YAgS2 in R-3m | r²SCAN, harmonic | lowest optical phonon at Γ (negative if imaginary) by r2SCAN: 40 cm⁻¹ | highest phonon at Γ without the LO shift by r2SCAN: 277 cm⁻¹ | lowest phonon among the waves that double the cell (negative if imaginary) by r2SCAN: 20 cm⁻¹ | most imaginary phonon (negative, or 0 if there is none) by r2SCAN: 0 cm⁻¹ | top of the phonon spectrum by r2SCAN: 309 cm⁻¹ | mean phonon frequency by r2SCAN: 152 cm⁻¹
Th3Si3Br2 in C2/m | r²SCAN+rVV10, from the Fermi surface | mean plasma frequency: 2.31 eV
LiZnSi in P6_3/mmc | r2SCAN | net moment: 0.0 μB per atom
Ca2AsI in R-3m | r²SCAN+rVV10 | density: 3.85 g/cm³ | energy above competing phases: -42 meV/atom | cohesive energy: 3.89 eV/atom
BaPb2S3 in Cmcm | r²SCAN+rVV10 | mean electron mass: 0.33 electron masses
As2Te2S in R-3m | r²SCAN+D4 | static permittivity: 226
LaBO3 in Pnma | r²SCAN+rVV10 | static permittivity: 13 [experimental value: static permittivity 12.5 (ceramic, microwave frequency, sintered at about 1200 C)]
epsilon-FeO(OH) | a learned potential, Reuss's bound at 300 K, on a structure that the potential relaxed and DFT didn't | Reuss bulk modulus at 300 K by a learned potential: 147.7 GPa [experimental value: bulk modulus 142.8 GPa (powder, energy-dispersive XRD in a multi-anvil press)]
NbSe2Br2 in C2/m | r²SCAN+rVV10 | density: 5.30 g/cm³ | energy above competing phases: -18 meV/atom | cohesive energy: 3.93 eV/atom
YTiVO6 in P2_1/c | r2SCAN | net moment: 0.0 μB per atom
NaLi2BiO4 in Cmmm | PBEsol | volume: 11 Å³ per atom
AsSeCl in P21/c | r²SCAN+D4 | density: 3.92 g/cm³ | energy above competing phases: 19 meV/atom